First-principles data

When Bi4MnFe3O12 [#1] is calculated with r2SCAN+rVV10, the bulk modulus is 117 GPa.

We ran DFT-HSE06 on rhombohedral Al4C3 [R-3m] and found that its theoretical band gap is 2.16 eV. When it is measured, the band gap is 2.3 eV (single crystal, optical absorption).

When Ta2W5 [#166] is calculated with DFT-r2SCAN, the net moment is 0.00 μB per atom.

When Ca3In2Cl8 [R-3m] is calculated with r2SCAN+rVV10, the volume is 31.6 Å³ per atom.